First-principles data

Calculations on SrZnNF (P4/nmm) with PBE (remark: doubtful) yield an orientationally averaged effective hole mass (harmonic average) of 0.764 mₑ. Calculations on NiSi2 (Fm-3m) (at 4.5 GPa) with PBE (remark: without LO-TO splitting) yield a highest-frequency Γ mode without LO–TO splitting of 331 cm^-1. Calculations on CdZnTe2 (R-3m) with SevenNet-0 (machine-learned potential) yield a volume of 26.4 A^3/atom. When VCoSi (Pnma) is measured, the volume is 12.23 Å³/atom (293 K, diffraction). With LDA, we obtain for VCoSi (F-43m) a volume of 12.6 A^3/atom. With PBE, we obtain for Hf3ZrO8 (Pmm2) (+3% biaxial strain in the (010) plane) (remark: doubtful) an effective mass of electrons of 0.98 mₑ. As measured, MnPdGe (P-62m) has a saturation moment per atom of 1.167 μB (powder, 6 K, saturation magnetization). With PBEsol, we obtain for MnPdGe (P-62m) a net magnetic moment μ of 1.12 μ_B/atom. Calculations on Ga2S2Te (I41md) (-2.4% biaxial strain in the (001) plane) with PBEsol yield a cell parameter a of 6.908 Å, a c lattice constant of 10.29 Å, a theoretical density of 4.480 g/cm^3, a mean nearest-neighbour distance of 2.357 Å, a shortest bond length from Ga to its first coordination sphere of 2.309 Å and a largest Ga–ligand distance in the first coordination shell of 2.548 Å. With r²SCAN, we obtain for PtSb2 (Pa-3) (in the PtBi2 lattice) a D(E) averaged from about 0.4 eV below to about 0.4 eV above E_F of 0.234 states/eV per atom. Calculations on KLaSn2O6 (P4/mmm) (ε_[001] = -3%, uniaxial) with PBE+D3(BJ) yield a computed energy gap of 1.51 eV. Experiment gives MgZnO2 (alloy, P63mc) a band gap of 4.5 eV (film). With HSE06@PBE, we obtain for MgZnO2 (R-3m) (ε_[0001] = -1.5%, uniaxial) a computed energy gap of 4.55 eV. With MACE-MPA-0 (machine-learned potential), we obtain for Ti2Nb3N5 (P-6m2) (+1.6% biaxial strain in the (0001) plane) a volume of 10.7 A^3/atom. In experiments on CaLi2 (Fd-3m) at ambient pressure, the volume is 28.94 Å³/atom (diffraction). With MACE-MPA-0 (machine-learned potential), we obtain for CaLi2 (Fd-3m) (at 1.5 GPa) a volume of 25.4 A^3/atom.